Formula; Symmetry; Case; Theory; Remark; Result; measured
Na2SVO4F3; No. 2; v_{O}^{×} (site 4 of 4), 44 atoms/cell; DFT (PBEsol); doubtful; theoretical largest gap near EF 1.328 eV; -
Mg3SSe2; No. 9; (010)-oriented surface, 18.6 Å thick film; r2SCAN+rVV10; -; ionisation energy 6.43 eV; -
Al2Ru3Ti; No. 123; -; rMS-RPBEl; -; density of states N(E) averaged over approximately EF ± 0.4 eV 0.616 states/eV per atom; -
SrCa2Te3; Immm; (001) surface, 20.4 Å film; HSE06 hybrid DFT; -; theoretical smallest valence-to-conduction band gap at the same k-point 2.054 eV; -
Y5Si3; No. 140; V_{Si}^{×} (10-fold site), 32 atoms/cell; DFT (PBEsol); doubtful: it relaxed to a cell whose proportions differ from the given one's by over 8%; density of states N(E) averaged over approximately EF ± 0.4 eV 1.141 states/eV per atom; -
Co2PdPt3Si6; No. 25; -; HISS; -; density of states N(E) averaged over approximately EF ± 0.4 eV 0.153 states/eV per atom; -
BiNaF6; No. 148; Ba_{Na}, substitution level 1/4; PBEsol+D3(BJ); doubtful: it includes the strain energy of another functional's geometry; energy of substitution -4.69 eV; -
In8Te2Se3S3; -; neutral Se-on-In antisite (site 7 of 8) in a sheet, 32-atom cell; r2SCAN meta-GGA; doubtful: the cell, or its vacuum, may be too small for this result; ionisation energy 5.39 eV; -
Ag2Mo5; No. 139; -; HSE06 hybrid DFT; -; bulk elastic modulus 159 GPa; -
Bi2Mn2Ba; No. 139; (100)-oriented surface, 4.5 Å thick film; r2SCAN meta-GGA; "not the ground state; doubtful: it includes the strain energy of another functional's geometry"; specific surface energy 0.62 J/m^2; -
RhLiSe2; No. 164; -; SCAN; -; "theoretical largest gap near EF 0.902 eV; theoretical energy gap between occupied and unoccupied states 0.902 eV"; -
SiGe; P3m1; S substituting for Ge (site 1 of 3), 1 in 12; WC; -; theoretical energy gap between occupied and unoccupied states 0.000 eV; -
Ga2Al2Se4TeS; No. 1; -; HSE06 hybrid DFT; -; "crystallographic density Dx 3.919 g/cm^3; mean NN distance 2.374 Å; unit cell dimension a 7.144 Å; unit cell dimension b 7.150 Å; lattice constant c 11.10 Å; average distance from Ga to its 4 nearest neighbors 2.445 Å"; -
BiCdSr2Sb; No. 36; -; vdW-DF-cx; doubtful: it includes the strain energy of another functional's geometry; energy relative to the composition-weighted average of Sr2CdSb2 and Sr2CdBi2 in their Cmc21 forms -1.949 meV/atom; -
Al5Zn2Sr; No. 71; (010)-oriented surface, 14.6 Å thick film; HSE06 hybrid DFT; -; density of states N(E) averaged over approximately EF ± 0.2 eV 0.315 states/eV per atom; -
SnNbS2Se2; No. 12; freestanding sheet, 1L; PBEsol+DMFT; -; "largest long-lived d-shell local moment in the paramagnetic state 0.223 μB; max. instantaneous d moment 1.679 μB; QP mass enhancement 1.149"; -
PdAu2Sn2Sb2; C2/m; (110) surface, 11.9 Å film; r2SCAN+SOC; doubtful: it includes the strain energy of another functional's geometry; specific surface energy 0.67 J/m^2; -
PtTe; P42/mmc; -; OFR2; doubtful: it includes the strain energy of another functional's geometry; ΔHf -0.25 eV atom⁻¹; -
In3Pd2Mg2; No. 12; -; OFR2; -; density of states N(E) averaged over approximately EF ± 0.2 eV 0.281 states/eV per atom; -
AlIn2Zr3; No. 123; Tl_{Al}, substitution level 1/4; optB88-vdW; doubtful: it includes the strain energy of another functional's geometry; energy of substitution 0.98 eV; -
Zn2Pb3S5; No. 12; (010)-oriented surface, 6.1 Å thick film; HSE06 hybrid DFT; -; theoretical band-gap energy 1.44 eV; -
ZnCuLaMg; No. 216; (110)-oriented surface, 9.7 Å thick film; HSE06 hybrid DFT; -; density of states N(E) averaged over approximately EF ± 0.2 eV 0.447 states/eV per atom; -
V5B2C; No. 140; -; DFT (PBEsol); -; "elastic modulus C33 476.1 GPa; elastic modulus C44 209.9 GPa; Voigt-Reuss-Hill Poisson ratio ν_VRH 0.202"; -
Co10ZrLa; No. 47; V_{Co}^{×} (site 1 of 5), 24 atoms/cell; PBEsol+DMFT; -; "largest long-lived d-shell local moment in the paramagnetic state 0.697 μB; max. instantaneous d moment 1.596 μB"; -
Mg3CaBa2; No. 123; B_{i}^{×}, 24 atoms/cell; DFT-LDA; -; density of states N(E) averaged over approximately EF ± 0.4 eV 0.843 states/eV per atom; -
monoclinic Cu2SiS3; No. 9; Cr_{Cu} (site 1 of 2), 25% Cr substitution; TASK; -; "theoretical largest gap near EF 1.298 eV; theoretical energy gap between occupied and unoccupied states 1.298 eV"; undoped Cu2SiS3 (Cc): band gap 2.56 eV (powder)
Ti10AlGa; C2/m; -; rSCAN; doubtful: it includes the strain energy of another functional's geometry; ΔHf -0.19 eV atom⁻¹; -
La5CSe4; No. 79; H_{i}^{×}, 40 atoms/cell; DFT (PBEsol); -; density of states N(E) averaged over approximately EF ± 0.4 eV 0.467 states/eV per atom; -
PtB; No. 164; (10-10)-oriented surface, 10.6 Å thick film; r2SCAN meta-GGA; -; vacuum work function 5.41 eV; -
Ti5Al2N3; R-3m; neutral Ti interstitial, 40-atom cell; r2SCAN meta-GGA; -; density of states N(E) averaged over approximately EF ± 0.4 eV 0.464 states/eV per atom; -
In2Ni2Ca; No. 139; (100)-oriented surface, 8.6 Å thick film; SevenNet-l3i5 (machine-learned potential); -; specific surface energy 0.64 J/m^2; -
HgMgSe2; No. 8; -; HSE06 hybrid DFT; -; mean atomic volume 27.8 Å³/atom; -